Relaxed structures from a DFT study of Sc on Al's site in LaAlO3 (R-3c)

They can include metastable forms and reference structures, such as a clean host or a free molecule. Learned potentials proposed many of the starting structures, and made any amorphous part.

A periodic cell (Al15La16O48Sc), relaxed in r2SCAN:
80
Lattice="-5.3688 3.0997 8.7405 -5.3688 -3.0997 -8.7405 0 -6.1993 8.7405" pbc="T T T"
La -5.367 -3.094 -5.438
Al -5.367 -6.196 -4.368
O -5.229 -4.632 -3.289
O -6.771 -2.429 -3.272
O -4.088 -2.197 -3.262
Al -5.367 -3.096 -2.185
La -5.365 -6.146 -1.099
O -6.647 -3.996 -1.109
O -3.964 -3.766 -1.099
La -8.008 -1.576 -1.095
O -5.502 -1.559 -1.08
La -2.728 -1.565 -1.098
Sc -5.368 -9.297 0.001
Al -8.052 -4.646 0.001
Al -2.683 -4.646 0.002
O -2.504 -3.06 1.043
O -5.101 -7.638 1.134
O -6.774 -5.569 1.065
O -4.08 -5.215 1.146
O -7.854 -3.126 1.115
La -5.368 -3.097 1.102
O -4.154 -0.908 1.135
O -6.807 -0.625 1.075
O -9.44 -1.031 1.162
O -1.545 -0.575 1.178
Al -5.357 -6.168 2.204
Al -8.031 -1.57 2.208
Al -2.712 -1.552 2.209
O -6.645 -7.149 3.233
O -1.237 -2.19 3.247
O -3.953 -6.8 3.332
La -8.06 -4.654 3.281
O -5.576 -4.653 3.298
La -2.669 -4.65 3.283
O -9.278 -2.49 3.326
O -3.936 -2.516 3.268
O -6.605 -2.161 3.28
O -8.23 0.011 3.267
La -5.369 0.016 3.284
O -2.885 -0.036 3.357
Al -8.051 -7.746 4.372
Al -2.683 -7.746 4.371
Al -5.369 -3.099 4.372
O -7.848 -6.156 5.386
O -1.457 -3.702 5.418
O -5.16 -1.543 5.443
O -6.782 0.607 5.409
La -5.365 -6.209 5.46
O -2.505 -6.205 5.475
O -9.497 -4.003 5.497
O -4.13 -4.033 5.463
O -6.801 -3.679 5.477
La -8.065 -1.543 5.461
La -2.677 -1.54 5.462
O -4.089 0.955 5.509
Al -8.024 -4.641 6.538
Al -2.704 -4.624 6.536
Al -5.378 -0.028 6.536
O -9.192 -5.622 7.563
O -6.581 -5.285 7.61
O -1.294 -5.162 7.581
La -5.368 -3.095 7.64
O -2.88 -3.068 7.629
O -6.655 -0.978 7.597
O -5.633 1.444 7.605
O -3.928 -5.568 7.669
O -8.232 -3.133 7.702
O -3.962 -0.624 7.678
Al -5.368 -6.196 8.742
La -8.008 -4.628 9.841
O -5.233 -4.633 9.824
La -2.725 -4.617 9.839
O -6.771 -2.427 9.842
La -5.371 -0.046 9.844
O -4.088 -2.198 9.851
Al -5.368 -3.096 10.929
O -6.647 -3.998 12.003
O -3.963 -3.765 12.014
O -5.506 -1.56 12.032
La -5.368 -3.098 14.18

A periodic cell (Al15La16O48Sc, charge +2), relaxed in r2SCAN with forces of up to 0.19 eV/Å left:
80
Lattice="-5.3688 3.0997 8.7405 -5.3688 -3.0997 -8.7405 0 -6.1993 8.7405" pbc="T T T"
La -5.308 -3.073 -5.411
O -5.255 -4.647 -3.28
O -6.774 -2.449 -3.326
O -4.095 -2.238 -3.307
Al -5.398 -3.11 -2.219
La -2.939 -1.551 -1.193
La -5.362 -6.092 -1.115
O -6.694 -3.937 -1.127
O -4.008 -3.792 -1.104
La -7.922 -1.574 -1.107
O -5.473 -1.536 -1.137
Al -8.06 -4.621 -0.014
O -1.479 -0.801 0.947
O -6.755 -5.549 1.025
O -4.076 -5.287 1.115
O -2.574 -3.156 1.123
O -7.892 -3.136 1.127
La -5.37 -3.128 1.108
O -4.125 -0.928 1.092
O -6.763 -0.659 1.084
O -5.147 -7.659 1.181
O -9.392 -0.94 1.159
Al -5.351 -6.162 2.198
Al -8.011 -1.562 2.205
Al -2.737 -1.645 2.186
O -6.63 -7.088 3.236
O -1.239 -2.184 3.243
La -5.346 -0.01 3.232
O -2.753 0.002 3.159
O -3.936 -6.833 3.317
La -8.028 -4.65 3.286
La -2.697 -4.658 3.268
O -5.525 -4.638 3.267
O -3.947 -2.457 3.294
O -9.293 -2.446 3.319
O -6.606 -2.2 3.273
O -8.104 0.002 3.336
Al -8.024 -7.734 4.34
Al -10.724 -3.088 4.375
Al -5.36 -3.101 4.362
O -7.832 -6.161 5.366
La -5.373 -6.165 5.418
O -4.112 -4.021 5.433
O -1.433 -3.734 5.396
O -5.172 -1.565 5.421
La -2.648 -1.572 5.413
O -2.552 -6.194 5.481
O -9.462 -3.97 5.472
O -6.774 -3.711 5.468
La -8.063 -1.566 5.461
O -4.103 0.942 5.534
O -6.717 0.76 5.595
Al -8.019 -4.647 6.515
Al -2.701 -4.608 6.523
Al -5.367 -0.146 6.471
O -9.227 -5.693 7.439
O -6.626 -5.299 7.64
O -1.3 -5.152 7.601
La -5.378 -3.132 7.635
O -2.882 -2.991 7.562
O -6.655 -0.958 7.579
O -3.963 -5.489 7.678
O -8.223 -3.151 7.692
O -4.058 -0.487 7.734
O -6.229 1.505 8.54
Al -5.376 -6.184 8.745
Sc -10.61 -6.044 8.723
Al -8.043 -1.549 8.744
La -2.727 -4.556 9.807
O -6.735 -2.443 9.835
O -4.044 -2.279 9.832
O -5.246 -4.664 9.856
La -7.961 -4.607 9.88
La -5.3 -0.138 9.968
Al -5.346 -3.125 10.929
O -6.629 -3.987 12.025
O -3.959 -3.788 12.02
O -5.469 -1.577 12.036
Al -8.022 -4.63 13.128
La -5.375 -3.039 14.095

A periodic cell (Al39La40O120Sc), relaxed in r2SCAN:
200
Lattice="-2.6844 -4.6495 13.1107 8.0532 7.7492 8.7405 -13.4219 1.5498 4.3702" pbc="T T T"
Sc 0 0 0
La -5.376 0.001 3.284
O -2.888 -0.018 3.328
La -0.001 -0.002 3.314
O -1.266 2.171 3.275
O 1.429 2.501 3.32
Al -8.043 1.554 4.371
Al -2.691 1.55 4.375
La -2.684 -1.55 5.465
O -6.792 0.637 5.471
O -1.422 0.639 5.469
O -9.471 0.921 5.459
O -4.115 0.946 5.479
O 1.259 0.914 5.468
O -7.889 3.103 5.469
La -5.369 3.105 5.465
O -2.517 3.108 5.454
La -0.001 3.099 5.465
O 2.859 3.092 5.48
Al -5.365 0.006 6.557
Al -0.001 0 6.563
Al -2.684 4.649 6.555
Al 2.678 4.642 6.554
O -1.259 -0.915 7.649
O -3.93 -0.622 7.628
La -2.685 1.554 7.644
O -9.316 3.737 7.644
O -3.95 3.727 7.635
O 1.415 3.734 7.643
La 5.326 6.179 7.638
O -6.618 -0.923 7.652
O -9.293 -0.621 7.654
O -5.54 1.549 7.66
O -0.161 1.547 7.654
O -10.903 1.555 7.654
La -8.049 1.555 7.652
O -6.633 4.02 7.656
O -1.268 4.008 7.651
O 4.098 4.014 7.657
Al -8.053 -1.55 8.741
Al -2.688 -1.543 8.735
Al -10.738 3.104 8.747
Al -5.367 3.101 8.74
Al -0.002 3.099 8.74
O -1.432 -2.46 9.833
O -4.139 -2.153 9.791
O -13.263 0.004 9.832
La -10.739 0 9.837
O -7.882 -0.002 9.839
La -5.373 0.011 9.829
O -2.523 0.005 9.834
La -0.003 0.008 9.833
O -9.474 2.181 9.831
O -4.102 2.189 9.828
O 1.265 2.19 9.831
O -6.79 2.473 9.845
O -1.418 2.465 9.836
La -8.058 4.642 9.833
O -5.182 4.645 9.821
La -2.678 4.646 9.832
O 0.159 4.649 9.828
La 2.675 4.641 9.834
O -1.428 6.832 9.842
O 1.243 7.116 9.82
O 3.897 6.816 9.853
O 6.513 7.137 9.904
Al -5.394 -3.076 10.902
Al -8.058 1.55 10.93
Al 2.685 1.55 10.926
Al -2.683 1.559 10.922
Al -5.377 6.166 10.903
Al 0.006 6.195 10.921
Al 5.336 6.189 10.948
O -3.992 -3.627 11.952
O -10.906 -1.561 12.03
La -8.065 -1.549 12.015
O -5.572 -1.518 11.998
La -2.681 -1.503 12.008
O -0.169 -1.547 12.029
O -9.32 0.622 12.013
O -3.952 0.644 12.014
O 1.42 0.631 12.006
O -11.999 0.913 12.015
O -6.64 0.934 12.032
O -1.265 0.915 12.018
La -10.742 3.098 12.02
O -8.245 3.086 12.031
La -5.366 3.091 12.017
O -2.843 3.1 12.015
La 0.003 3.098 12.021
O 2.517 3.092 12.026
O -6.643 5.227 11.989
O -1.255 5.284 12.016
O 4.11 5.256 12.019
O -3.94 5.56 12.026
O 1.429 5.559 12.009
O -5.606 7.648 11.963
La -2.645 7.721 12.007
O -0.15 7.746 12.02
Al -10.74 0.002 13.111
Al -5.379 0.006 13.109
Al 0.004 0.01 13.112
Al -8.057 4.639 13.109
Al -2.673 4.642 13.113
Al 2.687 4.647 13.111
O -7.903 -3.097 14.201
La -5.409 -3.072 14.214
O -9.482 -0.909 14.212
O -4.113 -0.911 14.196
O -12.163 -0.606 14.203
O -6.797 -0.635 14.206
O -1.411 -0.577 14.232
O -5.21 1.549 14.206
O -10.571 1.557 14.195
La -8.056 1.551 14.201
La -2.687 1.558 14.205
O 0.192 1.563 14.191
La 2.689 1.551 14.202
O -6.788 3.734 14.204
O -1.413 3.714 14.19
O 3.945 3.737 14.206
O -9.473 4.019 14.216
O -4.101 4.005 14.208
O 1.267 4.027 14.208
O -7.884 6.196 14.193
La -5.372 6.152 14.213
O -2.481 6.167 14.223
La 0.012 6.197 14.207
O 2.853 6.21 14.192
O -2.447 -2.998 14.258
O -4.061 8.276 14.27
Al -13.389 -1.54 15.274
Al -8.059 -1.546 15.301
Al -2.676 -1.517 15.319
Al -5.369 3.091 15.3
Al 0.005 3.099 15.292
Al -2.659 7.725 15.319
O -14.566 -2.487 16.318
O -9.295 -2.468 16.401
O -11.95 -2.167 16.368
O -6.625 -2.183 16.379
La -10.727 0.009 16.387
O -8.211 0 16.393
La -5.376 0.004 16.389
O -2.871 0.004 16.4
La 0.006 0.007 16.389
O -6.635 2.184 16.385
O -1.263 2.176 16.376
O -9.318 2.459 16.39
O -3.951 2.461 16.394
O 1.42 2.467 16.391
La -8.051 4.641 16.388
O -5.529 4.644 16.388
La -2.68 4.639 16.393
La 2.686 4.65 16.384
O 5.21 4.646 16.39
O -0.171 4.65 16.383
O -3.914 6.802 16.43
O -6.621 7.109 16.389
Al -2.686 1.548 17.482
Al 2.685 1.546 17.475
Al -8.052 1.551 17.481
Al -5.365 6.192 17.487
La -13.378 -1.53 18.584
O -12.151 0.636 18.564
O -6.785 0.641 18.57
O -1.42 0.63 18.566
O -9.468 0.915 18.579
O -4.103 0.922 18.587
O 1.263 0.911 18.578
O -7.892 3.102 18.568
La -5.368 3.095 18.577
O -2.513 3.1 18.561
La -0.005 3.094 18.571
O 2.85 3.094 18.567
O -4.123 5.272 18.594
O 1.24 5.27 18.567
O -6.794 5.564 18.572
O -1.435 5.572 18.57
Al -10.732 0.007 19.667
Al -8.052 4.65 19.658
Al -2.688 4.643 19.665
O -10.912 1.557 20.741
O -3.938 3.702 20.742
O -5.536 1.541 20.767
La -2.685 1.544 20.756
O -0.164 1.546 20.753
La -8.052 1.551 20.755
O -9.312 3.735 20.753
O 1.418 3.728 20.763
O -6.631 4.01 20.753
O -1.262 4.011 20.75
La -5.37 6.199 20.755
Al -5.362 3.099 21.846
Al -0.01 3.095 21.851
O -9.482 2.148 22.901
O -6.787 2.479 22.946
La -2.676 4.648 22.939
La -8.052 4.651 22.907
O -5.165 4.667 22.894

A periodic cell (Al15La16O48Sc), relaxed in HSE06 with forces of up to 0.12 eV/Å left:
80
Lattice="-5.3688 3.0997 8.7405 -5.3688 -3.0997 -8.7405 0 -6.1993 8.7405" pbc="T T T"
La -5.366 -3.095 -5.439
Al -5.368 -6.196 -4.369
O -5.201 -4.628 -3.294
O -6.784 -2.451 -3.272
O -4.101 -2.169 -3.257
Al -5.367 -3.097 -2.186
La -5.363 -6.144 -1.099
O -6.639 -4.018 -1.115
O -3.952 -3.747 -1.099
La -8.007 -1.575 -1.094
O -5.526 -1.564 -1.076
La -2.729 -1.566 -1.098
Sc -5.367 -9.296 0.002
Al -8.052 -4.647 0.001
Al -2.683 -4.646 0.001
O -2.478 -3.057 1.038
O -5.08 -7.644 1.124
O -6.786 -5.589 1.065
O -7.83 -3.121 1.109
La -5.367 -3.098 1.107
O -4.164 -0.928 1.133
O -6.816 -0.6 1.08
O -4.09 -5.193 1.15
O -9.46 -1.044 1.155
O -1.543 -0.549 1.176
Al -5.357 -6.174 2.2
Al -8.038 -1.566 2.202
Al -2.705 -1.548 2.202
O -6.635 -7.173 3.231
O -1.225 -2.168 3.247
O -3.942 -6.781 3.332
La -8.058 -4.654 3.282
O -5.597 -4.658 3.302
La -2.67 -4.646 3.287
O -9.27 -2.515 3.32
O -3.926 -2.532 3.262
O -6.597 -2.143 3.278
O -8.257 0.007 3.273
La -5.37 0.015 3.285
O -2.91 -0.04 3.361
Al -8.052 -7.746 4.371
Al -2.683 -7.746 4.372
Al -5.367 -3.096 4.372
O -7.823 -6.154 5.382
O -1.465 -3.678 5.424
O -5.139 -1.535 5.442
O -6.793 0.588 5.411
La -5.364 -6.206 5.46
O -2.477 -6.201 5.47
O -4.138 -4.051 5.465
O -9.51 -4.024 5.496
O -6.81 -3.661 5.48
La -8.065 -1.546 5.458
La -2.68 -1.543 5.461
O -4.099 0.979 5.513
Al -8.029 -4.646 6.541
Al -2.697 -4.627 6.541
Al -5.378 -0.019 6.543
O -9.193 -5.645 7.566
O -6.572 -5.265 7.611
O -1.275 -5.15 7.588
La -5.367 -3.097 7.634
O -2.905 -3.072 7.634
O -6.645 -1 7.594
O -5.655 1.451 7.619
O -3.917 -5.595 7.664
O -8.257 -3.137 7.705
O -3.949 -0.603 7.678
Al -5.368 -6.196 8.742
La -8.008 -4.629 9.841
O -5.209 -4.629 9.82
La -2.728 -4.617 9.838
O -6.783 -2.447 9.842
La -5.373 -0.049 9.844
O -4.098 -2.174 9.857
Al -5.368 -3.097 10.929
O -6.636 -4.024 11.999
O -3.951 -3.743 12.014
O -5.535 -1.565 12.036
La -5.368 -3.099 14.18

A periodic cell (Al15La16O48Sc, charge +1, net moment 1 μB), relaxed in HSE06:
80
Lattice="-5.3688 3.0997 8.7405 -5.3688 -3.0997 -8.7405 0 -6.1993 8.7405" pbc="T T T"
La -5.387 -3.096 -5.425
Al -5.365 -6.194 -4.369
O -5.211 -4.614 -3.31
O -6.79 -2.435 -3.254
O -4.116 -2.139 -3.257
Al -5.368 -3.092 -2.187
La -5.378 -6.145 -1.088
O -6.636 -4.017 -1.113
O -3.947 -3.762 -1.117
La -7.98 -1.576 -1.1
O -5.518 -1.571 -1.052
La -2.79 -1.552 -1.054
Al -8.054 -4.64 0.001
O -2.489 -3.06 1.036
O -5.11 -7.63 1.095
O -6.789 -5.556 1.087
O -4.092 -5.199 1.141
O -7.854 -3.098 1.084
La -5.371 -3.108 1.113
O -4.163 -0.912 1.144
O -6.824 -0.584 1.099
O -1.547 -0.577 1.15
O -9.457 -0.98 1.225
Al -5.357 -6.174 2.197
Al -8.015 -1.59 2.212
Al -2.699 -1.554 2.203
O -6.626 -7.17 3.236
O -1.216 -2.182 3.233
La -5.337 0.003 3.246
O -3.936 -6.823 3.285
La -8.042 -4.663 3.275
O -5.565 -4.673 3.317
La -2.676 -4.638 3.278
O -9.257 -2.517 3.325
O -3.916 -2.524 3.269
O -6.579 -2.185 3.253
O -8.147 -0.025 3.405
O -2.868 -0.042 3.352
Al -2.718 -7.686 4.368
Al -5.362 -3.098 4.37
Al -2.684 1.55 4.369
O -7.847 -6.152 5.373
O -1.459 -3.677 5.42
O -5.165 -1.52 5.418
O -6.814 0.627 5.43
La -5.378 -6.187 5.457
O -2.487 -6.191 5.459
O -9.499 -3.992 5.511
O -4.133 -4.025 5.475
O -6.802 -3.675 5.482
La -8.091 -1.612 5.495
La -2.67 -1.546 5.456
O -4.111 0.961 5.49
Al -8.028 -4.655 6.543
Al -2.698 -4.619 6.538
Al -5.328 -0.066 6.556
O -5.707 1.459 7.512
O -9.192 -5.659 7.56
O -6.582 -5.29 7.606
O -1.283 -5.153 7.577
La -5.363 -3.116 7.644
O -2.893 -3.069 7.643
O -6.636 -1.005 7.586
O -3.929 -5.582 7.664
O -8.244 -3.149 7.715
O -3.949 -0.6 7.677
Al -5.377 -6.19 8.748
Sc -0.006 -6.192 8.733
Al -8.048 -1.547 8.742
La -8.011 -4.608 9.827
O -5.215 -4.623 9.812
La -2.715 -4.606 9.835
O -6.779 -2.431 9.851
O -4.099 -2.168 9.856
La -5.372 -0.059 9.873
Al -5.367 -3.1 10.931
O -6.631 -4.026 12.009
O -3.947 -3.757 12
O -5.519 -1.561 12.037
La -5.343 -3.072 14.17

A periodic cell (Al15La16O48Sc, charge +2), relaxed in HSE06 with forces of up to 0.11 eV/Å left:
80
Lattice="-5.3688 3.0997 8.7405 -5.3688 -3.0997 -8.7405 0 -6.1993 8.7405" pbc="T T T"
La -5.303 -3.069 -5.404
O -5.226 -4.642 -3.286
O -6.787 -2.466 -3.323
O -4.108 -2.214 -3.305
Al -5.399 -3.111 -2.219
La -2.949 -1.55 -1.2
La -5.358 -6.085 -1.115
O -6.688 -3.958 -1.135
O -3.998 -3.777 -1.106
La -7.928 -1.578 -1.112
O -5.496 -1.541 -1.133
Al -8.059 -4.622 -0.014
O -1.486 -0.776 0.947
O -6.763 -5.567 1.025
O -4.085 -5.259 1.12
O -2.549 -3.157 1.13
O -7.868 -3.132 1.118
La -5.369 -3.13 1.114
O -4.138 -0.949 1.094
O -6.773 -0.633 1.089
O -5.11 -7.652 1.168
O -9.405 -0.953 1.16
Al -5.346 -6.165 2.195
Al -8.014 -1.563 2.202
Al -2.738 -1.642 2.188
O -6.617 -7.12 3.225
O -1.23 -2.161 3.245
La -5.343 -0.015 3.23
O -2.792 -0.001 3.172
O -3.92 -6.816 3.315
La -2.698 -4.656 3.268
La -8.02 -4.646 3.288
O -5.549 -4.647 3.274
O -9.285 -2.475 3.31
O -3.938 -2.482 3.29
O -6.597 -2.186 3.271
O -8.133 -0.006 3.344
Al -8.025 -7.736 4.338
Al -10.724 -3.087 4.373
Al -5.36 -3.103 4.362
O -7.805 -6.157 5.355
La -5.37 -6.168 5.41
O -4.119 -4.036 5.436
O -1.438 -3.711 5.402
O -5.15 -1.564 5.415
La -2.647 -1.573 5.409
O -2.525 -6.192 5.477
O -9.47 -3.989 5.466
O -6.78 -3.691 5.476
La -8.062 -1.569 5.46
O -4.118 0.967 5.542
O -6.732 0.739 5.601
Al -8.023 -4.652 6.516
Al -2.695 -4.61 6.526
Al -5.364 -0.152 6.466
O -9.228 -5.719 7.434
O -6.618 -5.288 7.638
O -1.284 -5.136 7.605
La -5.383 -3.132 7.628
O -2.905 -2.997 7.568
O -6.646 -0.975 7.576
O -3.956 -5.507 7.673
O -8.246 -3.156 7.697
O -4.055 -0.471 7.734
O -6.268 1.544 8.593
Al -5.376 -6.186 8.744
Sc -10.606 -6.039 8.726
Al -8.041 -1.548 8.745
O -5.22 -4.662 9.85
La -2.731 -4.555 9.805
O -6.741 -2.46 9.833
O -4.049 -2.26 9.838
La -7.954 -4.605 9.88
La -5.302 -0.136 9.96
Al -5.347 -3.125 10.928
O -6.616 -4.016 12.02
O -3.947 -3.764 12.019
O -5.495 -1.578 12.034
Al -8.021 -4.631 13.128
La -5.373 -3.045 14.09

A periodic cell (Al15La16O48Sc, charge +2), relaxed in DD-RSH-CAM:
80
Lattice="-5.3688 3.0997 8.7405 -5.3688 -3.0997 -8.7405 0 -6.1993 8.7405" pbc="T T T"
La -5.301 -3.072 -5.397
O -5.232 -4.642 -3.286
O -6.783 -2.461 -3.322
O -4.105 -2.217 -3.304
Al -5.398 -3.111 -2.219
La -2.948 -1.555 -1.202
La -5.357 -6.081 -1.117
O -6.689 -3.954 -1.136
O -4 -3.78 -1.108
La -7.929 -1.577 -1.116
O -5.495 -1.544 -1.133
Al -8.057 -4.624 -0.015
O -6.76 -5.556 1.028
O -1.483 -0.77 0.97
O -4.08 -5.265 1.118
O -2.558 -3.155 1.129
O -7.878 -3.131 1.111
La -5.367 -3.13 1.113
O -4.134 -0.941 1.093
O -6.765 -0.64 1.09
O -5.119 -7.645 1.17
O -9.396 -0.941 1.159
Al -5.344 -6.164 2.194
Al -8.016 -1.562 2.199
Al -2.741 -1.642 2.19
O -6.618 -7.113 3.229
O -1.239 -2.173 3.249
La -5.345 -0.016 3.225
O -2.791 -0.003 3.178
O -3.92 -6.822 3.314
La -2.699 -4.653 3.268
La -8.016 -4.646 3.288
O -5.537 -4.647 3.274
O -9.293 -2.47 3.305
O -3.945 -2.473 3.287
O -6.606 -2.199 3.269
O -8.127 -0.005 3.345
Al -8.024 -7.736 4.336
Al -10.724 -3.087 4.373
Al -5.359 -3.105 4.359
O -7.815 -6.162 5.359
La -5.371 -6.164 5.408
O -4.11 -4.028 5.434
O -1.43 -3.719 5.405
O -5.162 -1.57 5.413
La -2.643 -1.578 5.407
O -2.528 -6.195 5.476
O -9.462 -3.981 5.461
O -6.774 -3.704 5.474
La -8.063 -1.571 5.46
O -4.117 0.955 5.537
O -6.727 0.737 5.599
Al -8.023 -4.655 6.517
Al -2.692 -4.612 6.526
Al -5.365 -0.161 6.457
O -9.233 -5.703 7.437
O -6.621 -5.296 7.639
O -1.292 -5.143 7.607
La -5.382 -3.137 7.628
O -2.898 -2.998 7.572
O -6.647 -0.97 7.578
O -3.961 -5.507 7.67
O -8.236 -3.154 7.694
O -4.059 -0.481 7.724
O -6.284 1.561 8.628
Al -5.376 -6.187 8.743
Sc -10.61 -6.035 8.732
Al -8.041 -1.546 8.746
O -5.227 -4.66 9.848
La -2.736 -4.548 9.806
O -6.738 -2.454 9.834
O -4.048 -2.262 9.836
La -7.95 -4.605 9.881
La -5.3 -0.137 9.959
Al -5.346 -3.124 10.926
O -6.617 -4.01 12.019
O -3.948 -3.77 12.015
O -5.488 -1.579 12.032
Al -8.02 -4.631 13.126
La -5.367 -3.044 14.081

A periodic cell (Al15La16O48Sc), relaxed in DD-RSH-CAM:
80
Lattice="-5.3688 3.0997 8.7405 -5.3688 -3.0997 -8.7405 0 -6.1993 8.7405" pbc="T T T"
La -5.368 -3.093 -5.433
Al -5.368 -6.197 -4.369
O -5.204 -4.629 -3.292
O -6.781 -2.448 -3.271
O -4.099 -2.173 -3.257
Al -5.367 -3.097 -2.185
La -5.362 -6.142 -1.099
O -6.639 -4.016 -1.114
O -3.954 -3.75 -1.1
La -8.005 -1.578 -1.097
O -5.523 -1.564 -1.077
La -2.73 -1.566 -1.099
Sc -5.367 -9.295 0.001
Al -8.052 -4.647 0.001
Al -2.683 -4.647 0.001
O -2.487 -3.06 1.042
O -5.09 -7.639 1.13
O -6.785 -5.582 1.068
O -4.088 -5.201 1.145
O -7.838 -3.12 1.106
La -5.368 -3.098 1.109
O -4.159 -0.923 1.129
O -6.812 -0.605 1.081
O -9.45 -1.038 1.16
O -1.543 -0.562 1.179
Al -5.356 -6.173 2.201
Al -8.037 -1.568 2.203
Al -2.707 -1.547 2.203
O -6.637 -7.164 3.236
O -3.942 -6.789 3.329
La -8.053 -4.651 3.284
O -5.585 -4.655 3.301
La -2.673 -4.646 3.286
O -9.276 -2.51 3.318
O -3.931 -2.524 3.264
O -6.601 -2.152 3.279
O -1.23 -2.174 3.251
O -8.25 0.006 3.276
La -5.37 0.01 3.285
O -2.903 -0.036 3.357
Al -8.052 -7.746 4.372
Al -2.683 -7.746 4.371
Al -5.368 -3.096 4.372
O -7.832 -6.158 5.386
O -1.459 -3.683 5.426
O -5.15 -1.537 5.443
O -6.793 0.596 5.415
La -5.365 -6.204 5.459
O -2.486 -6.2 5.467
O -9.505 -4.019 5.492
O -4.134 -4.042 5.464
O -6.804 -3.67 5.479
La -8.061 -1.548 5.457
La -2.683 -1.542 5.461
O -4.098 0.971 5.507
Al -8.028 -4.646 6.54
Al -2.698 -4.626 6.54
Al -5.379 -0.02 6.543
O -9.192 -5.633 7.563
O -6.576 -5.271 7.614
O -1.285 -5.155 7.583
La -5.368 -3.095 7.633
O -2.897 -3.074 7.637
O -6.647 -0.992 7.599
O -5.644 1.447 7.613
O -3.923 -5.588 7.662
O -8.249 -3.134 7.701
O -3.951 -0.611 7.676
Al -5.368 -6.197 8.742
La -8.006 -4.626 9.843
O -5.212 -4.629 9.82
La -2.728 -4.617 9.84
O -6.781 -2.444 9.843
La -5.373 -0.053 9.843
O -4.096 -2.179 9.857
Al -5.368 -3.097 10.929
O -6.636 -4.021 11.999
O -3.953 -3.745 12.014
O -5.53 -1.565 12.035
La -5.368 -3.099 14.175

A periodic cell (Al15La16O48Sc, charge +1, net moment 1 μB), relaxed in DD-RSH-CAM:
80
Lattice="-5.3688 3.0997 8.7405 -5.3688 -3.0997 -8.7405 0 -6.1993 8.7405" pbc="T T T"
La -5.377 -3.095 -5.428
Al -5.367 -6.194 -4.37
O -5.218 -4.613 -3.309
O -6.787 -2.432 -3.253
O -4.114 -2.141 -3.256
Al -5.366 -3.092 -2.187
La -5.38 -6.143 -1.086
O -6.637 -4.01 -1.111
O -3.945 -3.764 -1.121
La -7.974 -1.572 -1.096
O -5.512 -1.57 -1.052
La -2.801 -1.545 -1.039
Al -8.053 -4.639 0.002
O -2.499 -3.063 1.041
O -5.122 -7.633 1.098
O -6.788 -5.55 1.088
O -4.09 -5.209 1.135
O -7.861 -3.099 1.087
La -5.375 -3.115 1.117
O -4.161 -0.906 1.142
O -6.818 -0.587 1.101
O -1.544 -0.589 1.149
O -9.453 -0.985 1.214
Al -5.358 -6.177 2.194
Al -8.02 -1.582 2.215
Al -2.695 -1.552 2.204
O -6.629 -7.163 3.24
O -1.22 -2.188 3.237
La -5.332 -0.002 3.231
O -3.94 -6.825 3.28
La -8.036 -4.66 3.273
O -5.553 -4.673 3.315
La -2.678 -4.633 3.275
O -9.265 -2.509 3.325
O -3.919 -2.51 3.272
O -6.583 -2.194 3.252
O -8.136 -0.025 3.419
O -2.859 -0.04 3.35
Al -2.732 -7.682 4.353
Al -5.363 -3.096 4.369
Al -2.683 1.549 4.37
O -7.855 -6.153 5.375
O -1.453 -3.686 5.418
O -5.18 -1.512 5.419
O -6.806 0.646 5.443
La -5.381 -6.185 5.453
O -2.492 -6.197 5.455
O -9.493 -3.983 5.507
O -4.128 -4.017 5.475
O -6.796 -3.685 5.483
La -8.101 -1.63 5.492
La -2.667 -1.548 5.455
O -4.104 0.95 5.491
Al -8.028 -4.658 6.545
Al -2.696 -4.62 6.537
Al -5.309 -0.072 6.573
O -5.717 1.462 7.487
O -9.197 -5.648 7.557
O -6.586 -5.296 7.607
O -1.291 -5.158 7.577
La -5.361 -3.117 7.647
O -2.886 -3.066 7.643
O -6.632 -1 7.592
O -3.938 -5.573 7.662
O -8.235 -3.148 7.713
O -3.945 -0.603 7.681
Al -5.379 -6.187 8.747
Sc -0.008 -6.199 8.728
Al -8.047 -1.547 8.741
La -8.015 -4.61 9.828
O -5.222 -4.623 9.812
La -2.714 -4.606 9.836
O -6.779 -2.431 9.854
O -4.097 -2.175 9.856
La -5.372 -0.065 9.88
Al -5.368 -3.101 10.931
O -6.633 -4.022 12.01
O -3.951 -3.762 12.001
O -5.512 -1.561 12.036
La -5.338 -3.067 14.166
